Within GGA-PBEsol, the Ca-Mg compound Ca3Mg4 (space group P63/m) is found to have an incompressibility of 25 GPa.
the Ni-Cu-Al compound NiCu3Al3 (space group R3m) was studied in SevenNet-0 (machine-learned potential), where its incompressibility equals 109 GPa.
Si4SeS (space group P-1) was studied in BEEF-vdW, where its incompressibility equals 27 GPa.
Within EAM (force field), Pt2Au3Ag2 (space group C2/m) is found to have an incompressibility of 162 GPa.
the bismuth selenide Bi2Se3 (space group Cm) was studied in rVV10, where its incompressibility equals 37 GPa. Experimentally, Bi2Se3 (R-3m) has a bulk modulus of 32.9 GPa (powder, equation-of-state fit).
the Sr-Mg-Pd compound SrMg5Pd2 (space group Immm) was studied in SevenNet-0 (machine-learned potential), where its incompressibility equals 46 GPa.
BeCd4Se4S (space group I-4) was studied in PET-OMAD-S+D3(BJ) (machine-learned potential), where its incompressibility equals 62 GPa.
Within SG4, K2NaGaH6 (space group Fm-3m) is found to have an incompressibility of 28 GPa.
the potassium rubidium manganese fluoride KRbMnF5 (space group Pmmm) was studied in HSE, where its incompressibility equals 23 GPa.
Ag2GeHgS3Te (space group P1) was studied in PET-OMAD-S (machine-learned potential), where its incompressibility equals 30 GPa.
the V-Al compound V5Al (space group Cmmm) was studied in r²SCAN, where its incompressibility equals 178 GPa.
Within GGA-PBEsol, Hf3Zr3CoSb2 (space group P-62m) is found to have an incompressibility of 131 GPa.
Within SevenNet-0 (machine-learned potential), BiGeY (space group Cmcm) is found to have an incompressibility of 50 GPa.
CoAuAgSn2 (space group P3m1) was studied in GGA-PBEsol, where its incompressibility equals 109 GPa.
Within GGA-PBEsol, the strontium nickel oxide Sr4NiO6 (space group R-3c) is found to have an incompressibility of 102 GPa.
Within PET-MAD-S 1.6 (machine-learned potential), Cs2PdH6 (space group Fm-3m) is found to have an incompressibility of 12 GPa.
Within GAM, AsRh2SbZr2 (space group P-4m2) is found to have an incompressibility of 126 GPa.
Within GGA-PBEsol, the Ti-In compound Ti4In (space group Immm) is found to have an incompressibility of 115 GPa.
Within PET-MAD-S 1.6 (machine-learned potential), the Mo-Ru compound MoRu7 (space group P-6m2) is found to have an incompressibility of 248 GPa.
Within MACE-MPA-0 (machine-learned potential), the Fe-Pt-Pd compound Fe4PtPd (space group F-43m) is found to have an incompressibility of 169 GPa.
Within PET-MAD-S 1.6 (machine-learned potential), Al2AsIn3P4 (space group Imm2) is found to have an incompressibility of 68 GPa.
the titanium indium nitride Ti6In2N (space group P4/mmm) was studied in HSE, where its incompressibility equals 141 GPa.
Al2As6BGa3 (space group Cm) was studied in PET-OMAD-S (machine-learned potential), where its incompressibility equals 72 GPa.
Within DFT-LDA, the Cs-K-Zn-Bi compound Cs2K2ZnBi2 (space group R-3m) is found to have an incompressibility of 15 GPa.